Simulation summary

rSCAN run on tetragonal Al10W3TaTi2 (P4mm) (remark: doubtful: it includes the strain energy of another functional's geometry) finished: formation energy = -0.2 eV per atom
LDA run on monoclinic MnLi2O3, biaxial ε_∥ = +3%, (001) plane (remark: doubtful) finished: electron effective mass = 4.14 electron masses
PBE run on monoclinic NiPdSi2 (P21), biaxial ε_∥ = +1%, (010) plane finished: lattice constant a = 4.577 Å, lattice constant b = 4.837 Å, lattice constant c = 4.748 Å, density = 6.997 g/cm³, mean distance to the nearest neighbour = 2.425 Å, shortest distance from Pd to its first shell of neighbours = 2.443 Å
PBE run on orthorhombic PbCs2O3 (Cmcm) finished: volume = 24 Å³ per atom
PBEsol run on Ti4C3N (R-3m), +2.4% biaxial strain in the (0001) plane finished: strain normal to the (0001) plane = -1.196 %
HSE06@PBE run on cubic Hf2SrBaO6 (Fm-3m), biaxial ε_∥ = -1.5%, (001) plane finished: calculated smallest direct gap = 5.433 eV
PBE run on orthorhombic TiSrO3 (Imma) finished: volume = 12 Å³ per atom; vs lab value: TiSrO3 (Pm-3m): volume = 11.91 Å³/atom (diffraction)
PBEsol run on Pb3ZrTi2O9 (P4/mmm) finished: hole mass (harmonic mean over directions) = 0.416 m_e
PBEsol run on monoclinic Ge3SiO8 (P2/m) finished: hole mass (harmonic mean over directions) = 1.281 m_e
LDA run on L12 Ir3Sc finished: volume = 14 Å³ per atom
r2SCAN run on Co (Im-3m) finished: density of states within about 0.2 eV of the Fermi level = 0.900 states/eV per atom, mean Fermi velocity = 5.102 10⁵ m/s, spin polarisation near the Fermi level = -72.51 %, largest spin moment on one atom = 1.967 μB; vs lab value: Co (Im-3m): ordered moment = 1.7 μB (film, for Co)
MACE-MPA-0 (machine-learned potential) run on orthorhombic Hf2BiKO6 (Pmm2) (remark: without LO-TO splitting) finished: highest zone-center phonon = 733 cm⁻¹
AM05 run on trigonal Al3CuNiCo (P3m1) finished: density of states within about 0.2 eV of the Fermi level = 0.406 states/eV per atom
PBEsol run on hexagonal Pb2RbPBr2 (P-6m2) (remark: without LO-TO splitting) finished: highest zone-center phonon = 206 cm⁻¹
PBE run on cubic AlPtTa6 (Pm-3), fixed Mo6PtAl cell (remark: doubtful) finished: density of states within about 0.2 eV of the Fermi level = 1.167 states/eV per atom
PET-OMat-S (machine-learned potential) run on cubic Cd3Li (Pm-3m) finished: bulk modulus = 36 GPa
vdW-DF-C09 run on orthorhombic Ni2GeSi (Pmn21) finished: volume = 13 Å³ per atom
MACE-MPA-0 (machine-learned potential) run on epsilon-TiH2 (remark: doubtful: it relaxed to a cell whose proportions differ from the given one's by over 8%) finished: lowest optical phonon at the zone centre (negative if imaginary) = 1049 cm⁻¹
EAM (force field) run on trigonal Al2Pt3Ti (P-3m1) finished: volume = 16 Å³ per atom
HSE06@PBE run on trigonal Zn2CdS3 (P3m1), ε_[11-20] = +1.5%, uniaxial finished: calculated band gap = 2.3 eV
PBEsol run on sudburyite (PdSb) (P63/mmc), at 2 GPa finished: lattice constant a = 4.063 Å, lattice constant c = 5.546 Å, density = 9.559 g/cm³, mean distance to the nearest neighbour = 2.725 Å, shortest distance from Pd to its first shell of neighbours = 2.725 Å, longest distance from Pd to its first shell of neighbours = 2.773 Å; vs lab value: PdSb (B8_1 (NiAs type), P63/mmc) at ambient pressure: a = 4.078, c = 5.592 Å; PdSb (sudburyite, P63/mmc) at ambient pressure: density = 9.37 g/cm³ (directly measured)
SevenNet-l3i5 (machine-learned potential) run on MoReS6 (P4/m) (remark: without LO-TO splitting) finished: highest zone-center phonon = 385 cm⁻¹
LDA run on trigonal CuAgCl2 (P3m1), biaxial ε_∥ = +3.6%, (0001) plane finished: volume = 21 Å³ per atom
PBEsol+D3(BJ) run on wurtzite GaAs (remark: without LO-TO splitting) finished: highest zone-center phonon = 276 cm⁻¹; vs lab value: GaAs (P63mc): highest zone-centre phonon = 267 cm⁻¹ (nanostructure, Raman scattering at room temperature)
PET-OMAD-S (machine-learned potential) run on PbHgS2 (R-3m), at 4 GPa finished: volume = 22 Å³ per atom
rVV10 run on alpha-MoCl3, biaxial ε_∥ = -2.4%, (001) plane finished: calculated band gap = 1.3 eV
PBE run on VS2, sheet (remark: doubtful) finished: density of states within about 0.2 eV of the Fermi level = 0.726 states/eV per atom, largest spin moment on one atom = 0.156 μB
rev-vdW-DF2 run on rhombohedral Ge2Bi2Te5 (R3m), biaxial ε_∥ = +1.5%, (0001) plane (remark: doubtful: the gap is so narrow that the bands may be inverted) finished: electron effective mass = 0.24 electron masses
PBE+D3(BJ) run on monoclinic Al2PCl2Br (P2/m) (remark: without LO-TO splitting) finished: highest zone-center phonon = 539 cm⁻¹
PBE+U run on monoclinic MoTiMn2O7 (Cm), fixed Mn2GeMoO7 cell finished: calculated band gap = 0.9 eV
r2SCAN run on Mn2SeTe (P-6m2), +1.6% biaxial strain in the (0001) plane, other dimensions held finished: magnetic moment = 0.0 μB per atom
PBEsol run on tetragonal HfGe5N8 (I-4) (remark: without LO-TO splitting) finished: highest zone-center phonon = 865 cm⁻¹